DFT results

Ti2Rh (Cmcm), (001) surface, 4.3 Å film by DFT-HSE06 -> DOS within ~0.2 eV of EF 1.034 states/eV per atom
Rb2As3 (Fmmm) by DFT (LDA) -> computed largest energy gap near the Fermi level 0.254 eV, computed HOMO-LUMO gap 0.254 eV
Ti6PtSn (Pm-3), Zn substituting for Pt, 1 in 4 by BEEF-vdW -> DOS within ~0.4 eV of EF 1.196 states/eV per atom
BiBO3 (#14) by DFT-r2SCAN -> heat of formation -1.98 eV atom⁻¹
hafnon (HfSiO4) by SevenNet-l3i5 (machine-learned potential) -> volume 11.0 Å3/atom [experiment: volume 10.73 Å³/atom (diffraction)]
PtSbAs (P21/c), (110) surface, 8.8 Å film by DFT-r2SCAN -> mean nearest-neighbor separation 2.500 Å, slab thickness between the outermost nuclei 8.385 Å, minimum interatomic distance 2.358 Å
Ga2AlP3 (#8), neutral V_P defect (site 3 of 6), 36-site supercell, all Δμ = 0 relative to the elemental phases by DFT-HSE06 (remark: doubtful: it includes the strain energy of another functional's geometry) -> defect formation enthalpy ΔHf 4.09 eV
RuCoNiCu2Al5 (Amm2) by DFT-HSE06 -> net magnetic moment μ 0.08 μB/atom
TiNb2Si2 (P4/mbm), Al substituting for Si, 1 in 12 by optB88-vdW (remark: doubtful: it includes the strain energy of another functional's geometry) -> substitution energy 0.72 eV
FeNiCu2 (#99), (110) face, slab thickness = 7.1 Å by PET-OMat-S (machine-learned potential) -> γ_surf 1.98 J/m2
RbK2OCl (#127) by DFT (LDA) (remark: doubtful: it includes the strain energy of another functional's geometry) -> heat of formation -1.56 eV atom⁻¹
CaRhSb2 (#129), (100) face, slab thickness = 4.3 Å by vdW-DF3-opt1 (remark: doubtful: it includes the strain energy of another functional's geometry) -> γ_surf 0.82 J/m2
CoIrAl6 (#8) by PET-OMat-S (machine-learned potential) -> volume 15.1 Å3/atom
Sc5RhGa4 (#123), (101) face, slab thickness = 12.9 Å by PET-OMat-S (machine-learned potential) -> γ_surf 1.26 J/m2
La6Ga2NO (#139), Ce_La defect, on 1 of 18 sublattice sites by mTASK -> DOS within ~0.4 eV of EF 0.452 states/eV per atom, spin polarization near EF 9.00 %, total spin magnetic moment of the cell 1.025 μ_B, maximum atom-resolved spin moment 0.976 μ_B
MnCu4S5 (#82), (100) face, slab thickness = 4.0 Å by DFT-r2SCAN -> DOS within ~0.2 eV of EF 0.412 states/eV per atom, spin polarization near EF 0.99 %, maximum atom-resolved spin moment 2.668 μ_B
MgSc3N (#1), O_N defect (site 2 of 2), on 1 of 6 sublattice sites by DFT-PBEsol -> substitution energy -2.12 eV
TaNb7As3P5 (C2), neutral As vacancy (next to 4 Nb and 2 Ta), 32-atom cell by DFT-r2SCAN -> mean outward displacement of first-shell atoms from the defect site -0.015 Å, displacement d_max of the most displaced host atom 0.053 Å
RbUAuTe3 (#63), (110) face, slab thickness = 4.2 Å by DFT-r2SCAN -> E_vac − E_VBM 4.51 eV
MgAg3In3, thin (0001)-oriented layer, ~11 Å thick, indexed on the ordered crystal's axes by TM (remark: doubtful) -> DOS within ~0.2 eV of EF 0.370 states/eV per atom
AgCrP2S6 (#13), nanosheet, 1-layer by r2SCAN+rVV10 (remark: not the ground state; doubtful) -> hole effective mass (harmonic mean over directions) 2.718 m_0
RhAuGa3 (#12), (110) face, slab thickness = 13.1 Å by DFT-HSE06 -> E_vac − EF 4.55 eV
NbFeNi2 (#139), (100) face, slab thickness = 9.0 Å by HSEsol (remark: doubtful: it includes the strain energy of another functional's geometry) -> γ_surf 2.58 J/m2
La3Al2O7 (#139), Sn_Al defect, on 1 of 8 sublattice sites by SevenNet-0 (machine-learned potential) -> substitution energy 6.80 eV
Rh3Si (I4/mcm), (101) surface, 10.8 Å film by MS1 -> E_vac − EF 4.79 eV
ordered PtS0.75Se1.25 (#8), nanosheet, 1-layer by mTASK -> computed lowest direct bandgap 2.171 eV
ScRhGa5 (#123) by DFT-PBEsol -> DOS within ~0.4 eV of EF 0.304 states/eV per atom
Ti3Nb2Ru5 (#123) by SOGGA -> computed band gap 0.00 eV
Ba4TeI4 (#12), (010) face, slab thickness = 9.7 Å by HSEsol -> computed band gap 0.00 eV
SrBiAsO5 (P-1), neutral As vacancy, 32-atom cell by DFT-r2SCAN -> total spin magnetic moment of the cell 1 μ_B, maximum atom-resolved spin moment 0.323 μ_B
Mg4Au5Al (#123), (101) face, slab thickness = 12.7 Å by r2SCAN+D3(BJ)-ATM (remark: doubtful: it includes the strain energy of another functional's geometry) -> γ_surf 1.34 J/m2
Sr2Ag4Zn3In (#115) by DFT-PBEsol (remark: doubtful: it relaxed to a cell whose proportions differ from the given one's by over 8%) -> DOS within ~0.4 eV of EF 0.466 states/eV per atom